Computed values

At the PBE0 level, gallium(III) selenide [Pnma] shows a calculated band gap of 2.76 eV. Experimentally, Ga2Se3 (phase not stated) has a band gap of 2.0 eV.
According to PBEsol+DMFT, the V-Cu compound VCu7 [Fm-3m] has a calculated band gap of 0.00 eV.
At the r2SCAN+SOC level, the Ba-Hf-Bi compound BaHfBi2 [R-3m] (-2% isotropic strain within the (0001) plane) shows a calculated band gap of 0.00 eV.
At the DFT (r2SCAN) level, Zn3Be2Se4Te [R3m] (-2% isotropic strain within the (11-20) plane) shows a calculated band gap of 2.11 eV.
At the hybrid DFT (HSE06) level, the Cd-Ir-Au compound Cd3IrAu2 [P4/mmm] (in the Mg3IrAu2 lattice) shows a calculated band gap of 0.00 eV.
At the GW (G0W0@HSE06) level, InGa3O6 (indium gallium oxide) [Cm] shows a calculated band gap of 4.50 eV. Measurements on (In0.25Ga0.75)2O3 (alloy) find a band gap of 4.55 eV (film).
According to rVV10, InGaS3 (indium gallium sulfide) [P2_1/m] has a calculated band gap of 1.62 eV. Experiment gives InGaS3 (P61) a band gap of 2.73 eV (imaging spectroscopic ellipsometry).
At the hybrid DFT (HSE06) level, Ag2InGaSe4 (silver indium gallium selenide) [I-4] shows a calculated band gap of 1.18 eV. When AgGa0.5In0.5Se2 (alloy, I-42d) is measured, the band gap is 1.4 eV (optical transmission edge).